{"compound": "hcp scandium", "space_group": "P63/mmc", "system": "(10-10) in-plane biaxial strain of +2.25%", "method": "MACE-MPA-0 (machine-learned potential)", "volume [Å³/atom]": 25.1, "experimental value": "unstrained Sc (P63/mmc): volume 24.97 Å³/atom (diffraction)"}
{"compound": "AlB2N3", "space_group": "P63/mmc", "system": "3 GPa", "method": "PBE+D3(BJ)", "change in volume [%]": -8.175}
{"compound": "magnesium molybdate", "space_group": "I41/amd", "method": "MACE-MPA-0 (machine-learned potential)", "elastic constant C11 [GPa]": 119.0, "elastic constant C12 [GPa]": 109.4, "elastic constant C13 [GPa]": 60.79, "elastic constant C33 [GPa]": 120.1, "elastic constant C44 [GPa]": -83.12}
{"compound": "WSeTe", "system": "sheet, +1.5% biaxial strain in its plane", "method": "GGA-PBE", "remark": "without LO-TO splitting", "highest zone-center phonon [cm-1]": 269}
{"compound": "cesium selenide", "space_group": "Fdd2", "method": "GGA-PBE", "theoretical band gap [eV]": 1.86}
{"compound": "In2Ga2PAs2Sb", "space_group": "Pmm2", "system": "-1.6% uniaxial strain along [001]", "method": "PET-OMat-S (machine-learned potential)", "energy relative to the unstrained cell [meV/atom]": 1.123, "uniaxial stress, positive in tension [GPa]": -0.805}
{"compound": "InScAl2O6", "space_group": "I-42m", "method": "GGA-PBEsol", "volume [Å³/atom]": 9.6}
{"compound": "InGa5N6", "space_group": "P3m1", "system": "(0001) in-plane biaxial strain of -1.5%", "method": "GGA-PBEsol", "electron effective mass [m_e]": 0.14}
{"compound": "B3PSb2", "space_group": "P3m1", "system": "+2% biaxial strain in (0001), no Poisson relaxation", "method": "GGA-PBEsol", "mean distance to the nearest neighbour [Å]": 2.127, "shortest distance from B to its first shell of neighbours [Å]": 1.943, "longest distance from B to its first shell of neighbours [Å]": 2.292}
{"compound": "Bi2TeI", "space_group": "R-3m", "system": "(0001) in-plane biaxial strain of -3.6%", "method": "HSE06+D3(BJ)", "theoretical band gap [eV]": 0.29}
{"compound": "barium titanate", "space_group": "Amm2", "system": "(100) in-plane biaxial strain of -2.4%", "method": "GGA-PBE", "longest distance from Ti to its first shell of neighbours [Å]": 2.028, "strain normal to the (100) plane [%]": 1.693}
{"compound": "InGa2PAs2", "space_group": "P3m1", "method": "LDA", "bulk modulus [GPa]": 71}
{"compound": "trigonal selenium", "space_group": "P3121", "system": "(0001) in-plane biaxial strain of +1%", "method": "r2SCAN+D3(BJ)", "electron effective mass [m_e]": 0.24}
{"compound": "In3BP4", "space_group": "Pm", "method": "HSE06@PBE", "theoretical band gap [eV]": 0.79}
{"compound": "FeCoNi2", "space_group": "R-3m", "method": "PET-OMat-S (machine-learned potential)", "elastic constant C44 [GPa]": 76.79, "Poisson's ratio (Hill average)": 0.285, "longitudinal speed of sound in a polycrystal [km/s]": 5.717, "transverse speed of sound in a polycrystal [km/s]": 3.136, "elastic Debye temperature [K]": 468.1}
{"compound": "CuS", "space_group": "P42/mmc", "system": "-1% uniaxial strain along [110]", "method": "GGA-PBE", "mean transverse strain [%]": 0.467}
{"compound": "In4GaAlP6", "space_group": "P3m1", "method": "LDA", "remark": "doubtful: it includes the strain energy of another functional's geometry", "formation energy [eV/atom]": -0.27}
{"compound": "Si4GeSn3", "space_group": "P2", "method": "GGA-PBEsol", "volume [Å³/atom]": 25.3}
{"compound": "ScPb2TaO6", "space_group": "Amm2", "method": "TPSS", "hole mass (harmonic mean over directions) [m_e]": 0.582}
{"compound": "ZrSnS2Se2", "system": "sheet, +2% uniaxial strain along a shortest lattice vector, other dimensions held", "method": "HSE03", "remark": "doubtful", "electron affinity [eV]": 6.20}
{"compound": "Ge5SiN8", "space_group": "I-4", "method": "PET-OMat-S (machine-learned potential)", "remark": "without LO-TO splitting", "highest zone-center phonon [cm-1]": 841}
{"compound": "V3ReS4Se4", "space_group": "P-6m2", "method": "PBE+D3(BJ)", "lattice constant a [Å]": 3.233, "lattice constant c [Å]": 23.84, "density [g/cm³]": 6.025, "mean distance to the nearest neighbour [Å]": 2.409}
{"compound": "Ga4Cl7", "space_group": "R-3m", "system": "4 GPa", "method": "PBE0", "theoretical smallest direct gap [eV]": 4.844}
{"compound": "Y2In3GaP6", "space_group": "Pmm2", "system": "4 GPa", "method": "GGA-PBEsol", "volume [Å³/atom]": 19.7}
{"compound": "HfZrN2", "space_group": "R3m", "method": "PET-MAD-S 1.6 (machine-learned potential)", "elastic constant C44 [GPa]": 58.97, "Poisson's ratio (Hill average)": 0.346, "longitudinal speed of sound in a polycrystal [km/s]": 5.694, "transverse speed of sound in a polycrystal [km/s]": 2.763, "elastic Debye temperature [K]": 374.7}
{"compound": "ZrWO5", "space_group": "Pm", "method": "GGA-PBEsol", "shortest distance from O to its first shell of neighbours [Å]": 1.779, "longest distance from O to its first shell of neighbours [Å]": 2.155}
{"compound": "rutile niobium dioxide", "method": "vdW-DF2", "formation energy [eV/atom]": -2.85, "experimental value": "formation enthalpy -797 kJ/mol (rutile type)"}
{"compound": "Bi2CTe", "space_group": "Cm", "method": "SevenNet-l3i5 (machine-learned potential)", "formation energy [eV/atom]": 0.76}
{"compound": "Mg4Zn3O7", "space_group": "R-3m", "method": "GGA-PBEsol", "volume [Å³/atom]": 9.5}
{"compound": "θ-alumina", "space_group": "C2/m", "system": "uniaxially strained by +3% along [010]", "method": "PET-OMAD-S+D3(BJ) (machine-learned potential)", "energy relative to the unstrained cell [meV/atom]": 8.635, "uniaxial stress, positive in tension [GPa]": 9.650}
{"compound": "MoSeTe", "space_group": "R3m", "system": "+4.5% shear strain between [1-100] and [0001]", "method": "PBE+D3(BJ)", "remark": "doubtful", "electron effective mass [m_e]": 0.53}
{"compound": "BaSrHf2O6", "space_group": "R3m", "method": "revTPSS", "remark": "doubtful", "theoretical band gap [eV]": 3.74}